hexagonal lithium zinc antimonide
functional: HSE06 hybrid DFT
calculated least direct gap: 1.07 eV

monoclinic Br6 K2 Ni1 [P21/c]
functional: HSE06 hybrid DFT
calculated least direct gap: 2.53 eV

orthorhombic strontium niobium oxynitride [Pmc21]
functional: r²SCANh
calculated least direct gap: 2.67 eV
density: 5.66 g/cm³
energy above competing phases: -41 meV/atom
experiment: SrNbO2N (perovskite, I4/mcm): band gap = 1.8 eV (powder, UV-vis diffuse reflectance spectroscopy)

hexagonal Ba2 Ni1 O6 Rh1 [P63mc]
functional: r²SCAN+U
calculated least direct gap: 0.58 eV

rhombohedral (C7H13N)(CBr4) [R3m]
functional: r²SCAN+D4
calculated least direct gap: 2.54 eV

Zn4Al6S13 [I-43m]
functional: r²SCANh
calculated least direct gap: 3.34 eV
density: 2.65 g/cm³
energy above competing phases: 130 meV/atom

PBrCl2 [P-1]
functional: r²SCAN+D4
calculated least direct gap: 3.30 eV

orthorhombic Ba2 N1 O3 Ta1 [Pnma]
functional: r2SCAN meta-GGA
calculated least direct gap: 3.19 eV